First-principles data

r2SCAN meta-GGA predicts that Al8C4SO3 (space group R3m) has a calculated band gap of 0.00 eV. PBE0@PBE gives the (11-20) surface plane of cadmoselite (cadmium selenide) (6.4 Å film) a calculated band gap of 3.29 eV. When bulk CdSe (α, P63mc) is measured, the band gap is 1.74 eV (298 K). PBE+D2 gives a (111)-oriented bcc potassium surface (16.8 Å film) a calculated band gap of 0.00 eV. In experiments on bulk K (Im-3m), the band gap is 0 eV (a metal, no gap). HSE06@PBE predicts that Na2TaNbO6 (space group R3) has a calculated band gap of 6.22 eV. HSE06 hybrid DFT predicts that a 2D slab of tungsten diselenide (WSe2) has a calculated band gap of 2.00 eV. HSE06@PBE predicts that indium monotelluride (InTe) (space group R3m) has a calculated band gap of 0.66 eV. In experiments on InTe (I4/mcm), the band gap is 0.22 eV (polycrystal, optical absorption). GW (G0W0@PBE) gives MgZnSnGeO6 (space group R3) a calculated band gap of 4.24 eV. LAK gives Al2B2As3Sb (space group P1) a calculated band gap of 0.00 eV. HSE06@PBE predicts that NaInO2 (space group R-3m) has a calculated band gap of 3.27 eV. Measurements on it find a band gap of 3.9 eV (rhombohedral delafossite, powder, diffuse reflectance spectroscopy). PBE+D3(BJ) predicts that lanthanum silver oxysulfide (LaAgOS) (space group P4/nmm) has a calculated band gap of 1.34 eV. PBE+D3(BJ) predicts that a (110)-oriented zincblende gallium bismuthide surface (space group F-43m) (4.6 Å film) has a calculated band gap of 0.63 eV. DFT-LDA predicts that a (0001)-oriented α-alumina surface (4.3 Å film) has a calculated band gap of 3.52 eV. Experiment gives bulk Al2O3 (α, corundum, R-3c) a band gap of 8.75 eV. HSE06+D3(BJ)-ATM gives baddeleyite titanium dioxide a calculated band gap of 3.88 eV. Experimentally, TiO2 (anatase, I41/amd) has a band gap of 3.2 eV. r2SCAN meta-GGA gives the (001) surface plane of bismuth phosphate (BiPO4) (space group Cmcm) (7.2 Å film) a calculated band gap of 4.58 eV. Measurements on bulk BiPO4 (phase not stated) find an optical gap of 4.2 eV (Tauc-type extrapolation, hydrothermal powder, UV-Vis diffuse reflectance). HSE06+D4 predicts that gallium nitride (GaN) has a calculated band gap of 3.20 eV. Experiment gives it a band gap of 3.5 eV (wurtzite, 300 K). vdW-DF2 predicts that a (10-10)-oriented wurtzite boron nitride surface (6.6 Å film) has a calculated band gap of 4.42 eV. In experiments on bulk BN (hexagonal, P63/mmc), the band gap is 5.95 eV (single crystal, direct, estimated from experiment). PW91 predicts that GeSi2N4 (space group I-42d) has a calculated band gap of 3.33 eV. HSE06 hybrid DFT predicts that Mg2SnSiO6 (space group R3) has a calculated band gap of 5.07 eV. DFT (PBEsol) gives a (111) film of MgCd3 (about 10 Å thick) a calculated band gap of 0.00 eV. PBEsol0 gives Hf3TiO8 (space group Immm) a calculated band gap of 5.00 eV. PBE+D3(BJ) predicts that SbTaSe4 (space group Cm) has a calculated band gap of 0.00 eV. DFT (PBEsol) predicts that hexagonal antiperovskite BiBa3N has a calculated band gap of 0.64 eV. r2SCAN meta-GGA gives SrBi3 (space group Pm-3m) a calculated band gap of 0.00 eV. When SrBi3 (Pm-3m) is measured, the band gap is 0 eV (L1_2, a metal, no gap). HSE06@PBE predicts that AlIn2B3N6 (space group Cm) has a calculated band gap of 2.35 eV. r2SCAN meta-GGA predicts that cadmium tetraphosphide (CdP4) (space group P21/c) has a calculated band gap of 0.38 eV. Experimentally, CdP4 (P21/c) has a band gap of 1.0 eV (monoclinic). HSE06@PBE gives In3AlGaP5 (space group Cm) a calculated band gap of 1.64 eV. HSE06@PBE gives beta-germanium nitride (space group P63/m) a calculated band gap of 3.72 eV. DFT (PBE) gives a (11-20)-oriented LaCo2Ge surface (space group R-3m) (4.0 Å film) a calculated band gap of 0.00 eV. DFT-LDA predicts that BiSeCl (space group Pnma) has a calculated band gap of 1.41 eV. HSE06@PBE gives a sheet of SnGeS2 (space group P21/m) (1 layer) a calculated band gap of 1.46 eV. DFT (PBE) predicts that a (100) film of InBi (about 12 Å thick, with Sb for the outermost Bi) has a calculated band gap of 0.00 eV. HSE06 hybrid DFT gives magnesium silicon nitride (MgSiN2) (space group R3m) a calculated band gap of 2.72 eV. Measurements on MgSiN2 (wurtzite-type superstructure, orthorhombic, Pna21) find a band gap of 5.6 eV (powder, X-ray absorption and emission spectroscopy).